Simulation summary

* BaSb<sub>2</sub>O<sub>6</sub> (P-31m, trigonal), (0001) plane strained biaxially by +2.4%: r²SCAN calculated lowest direct bandgap 3.343 eV
* BaAlBO3F2 (P-62c), +0.75% uniaxial strain along [0001]: HSE06@PBE calculated lowest direct bandgap 8.347 eV; vs experimental value: unstrained BaAlBO3F2 (P-62c): optical gap 7.52 eV (UV absorption edge)
* Y<sub>3</sub>Sc<sub>2</sub>N<sub>5</sub> (R-3m, rhombohedral): r2SCAN+rVV10 calculated lowest direct bandgap 1.056 eV
* Zr3PtS8 (R-3m), -2% biaxial strain in the (11-20) plane: r²SCAN calculated lowest direct bandgap 0.824 eV
* ordered Ga<sub>0.25</sub>Al<sub>0.75</sub>As<sub>0.25</sub>Sb<sub>0.75</sub> (Cm, monoclinic), fixed GaAl<sub>3</sub>PSb<sub>3</sub> cell: GGA-PBE calculated lowest direct bandgap 0.472 eV
* sulvanite-type Cu<sub>3</sub>TaS<sub>4</sub> (P-43m, cubic): GGA-PBE calculated lowest direct bandgap 2.423 eV
* ordered Sn<sub>0.25</sub>Si<sub>0.75</sub> (P3m1, trigonal), +1.6% [11-20] uniaxial strain, lateral dimensions fixed: MS2 calculated lowest direct bandgap 0.507 eV
* Pb<sub>3</sub>Zr<sub>2</sub>SnO<sub>9</sub> (P4/mmm, tetragonal), at 3 GPa: HSE06@PBE calculated lowest direct bandgap 3.560 eV
* GeS, 2D form: GGA-PBEsol calculated lowest direct bandgap 1.402 eV
* ordered Ga<sub>0.75</sub>Al<sub>0.25</sub>N (P3m1, trigonal), under +3.6% shear between [0001] and [1-100]: PBE0@PBE calculated lowest direct bandgap 4.093 eV; vs experimental value: Ga0.75Al0.25N (alloy, P63mc): band gap 3.95 eV (film, 106 nm, 300 K, spectroscopic ellipsometry)
* ordered Sn<sub>0.5</sub>Ge<sub>0.5</sub>S<sub>0.25</sub>Se<sub>0.25</sub>Te<sub>0.5</sub> (Pm, monoclinic): rev-vdW-DF2 calculated lowest direct bandgap 0.400 eV
* CuGaBr4, sheet, +1% biaxial strain in its plane: GGA-PBEsol calculated lowest direct bandgap 0.566 eV
* cubic AlF<sub>3</sub>: HSE06@PBE calculated lowest direct bandgap 10.92 eV; vs experimental value: AlF3 (R-3c): band gap 11.0 eV (approximate value)
* Sn<sub>2</sub>SO, 2D form, strained -1% along both in-plane axes: SCAN calculated lowest direct bandgap 1.754 eV
* wurtzite MgTe (P63mc): GGA-PBEsol calculated lowest direct bandgap 2.255 eV; vs experimental value: band gap 3.49 eV (β, wurtzite, direct)
* YLuSi2O7 (C2): r²SCAN calculated lowest direct bandgap 5.375 eV
* LaSi<sub>2</sub>TaO<sub>8</sub> (I-4m2, tetragonal): HSE06@PBE calculated lowest direct bandgap 5.123 eV
* Ta<sub>3</sub>VO<sub>10</sub> (Pm, monoclinic): GGA-PBEsol calculated lowest direct bandgap 1.517 eV
* GeSi3 (Pmn21), +1.5% biaxial strain in the (001) plane: HSE06@PBE (remark: doubtful: the step to a band edge, which was taken from another method's bands, may not hold here) calculated lowest direct bandgap 0.945 eV
* YAl5N6 (R32): PBE0 calculated lowest direct bandgap 4.016 eV
* ordered MgS<sub>0.5</sub>Se<sub>0.5</sub> (P3m1, trigonal): GGA-PBE calculated lowest direct bandgap 2.775 eV
* Li3BiS3 (R3c), at 5 GPa: PW91 calculated lowest direct bandgap 2.520 eV
* SbNbO<sub>4</sub> (Cmmm, orthorhombic): GW (G0W0 from LDA) calculated lowest direct bandgap 0.931 eV; vs experimental value: SbNbO4 (Pna21): band gap 3.1 eV (powder, diffuse reflectance)
* Li<sub>2</sub>SnMoO<sub>6</sub> (R-3, rhombohedral): HSE calculated lowest direct bandgap 4.076 eV